Computed values

LDA gives VTaO$_{4}$ (I4$_{1}$md) ((001) in-plane biaxial strain of +2%) a density of states within about 0.4 eV of the Fermi level of 0.382 states/eV per atom, a spin polarisation near the Fermi level of 81.82 % and a largest spin moment on one atom of 1.693 μB.

PET-OMat-S (machine-learned potential) gives Cr3Fe3Sn2 (P-6m2) a bulk modulus of 119 GPa.

PBEsol gives ordered Ge$_{0.25}$Si$_{0.75}$ (P3m1) (biaxially strained by +2.4% in the (0001) plane, cell otherwise fixed) a lowest optical phonon at the zone centre (negative if imaginary) of 82.36 cm⁻¹.

vdW-DF-cx gives GeSi$_{2}$N$_{4}$ (Pm) a hole mass (harmonic mean over directions) of 1.191 m_e.

EAM (force field) gives TiNiCu (I4mm) (-1% [110] uniaxial strain) (remark: doubtful: it relaxed to a cell whose proportions differ from the given one's by over 8%) an energy relative to the unstrained cell of 0.430 meV/atom and a uniaxial stress, positive in tension of -0.985 GPa.

PBE predicts that Y$_{2}$HfTiO$_{7}$ (Cm) (at p = 5 GPa) has an electron effective mass of 2.56 m_e.

PBE predicts that MgB2ZrO6 (R-3) (-1.5% biaxial strain in the (0001) plane) has a hole mass (harmonic mean over directions) of 2.119 m_e, an energy relative to the unstrained cell of 4.579 meV/atom and a mean in-plane stress, positive in tension of -4.838 GPa.

Experiment gives Zr (Im-3m) a volume of 23.72 Å³/atom (diffraction). r²SCAN predicts that omega-phase Zr has a volume of 23 Å³/atom.

r²SCAN gives InTaO4 (Cmmm) (on the lattice of InVO4) an electron effective mass of 0.80 m_e.

In the lab, unstrained PbSe (NaCl type, Fm-3m) shows a zone-centre TO phonon of 44 cm⁻¹ (77 K). r²SCAN+rVV10 gives rock-salt PbSe (Fm-3m) (+3% uniaxial strain along [110]) (remark: without LO-TO splitting) a highest zone-center phonon of 46 cm-1.

PBE predicts that Ba8Sb2AsP (Amm2) has a density of 4.843 g/cm³, a mean distance to the nearest neighbour of 3.426 Å, a lattice constant a of 7.366 Å, a lattice constant b of 7.318 Å, a lattice constant c of 18.42 Å and a mean distance from the Sb site to its 9 nearest neighbours of 3.663 Å.

HSE06@PBE gives YGaAlN3 (Cm) (+3% shear strain between [001] and [100]) a calculated band gap of 3.6 eV.

PBE gives Fe3TlTe3 (P63/m) a formation energy of -0.1 eV/atom.

HSE06@PBE predicts that ordered Cs$_{0.5}$Rb$_{1.5}$Se$_{3}$ (Cm) (remark: doubtful: the step to a band edge, which was taken from another method's bands, may not hold here) has a calculated band gap of 1.4 eV.

HSE06@PBE predicts that ordered Mg$_{0.5}$Cd$_{0.5}$S (P3m1) (+1.5% [11-20] uniaxial strain) has a calculated band gap of 2.8 eV.

rSCAN predicts that Li$_{2}$FeTe$_{2}$ (P-4m2) (remark: not the ground state; doubtful: it includes the strain energy of another functional's geometry) has a formation energy of -0.6 eV/atom.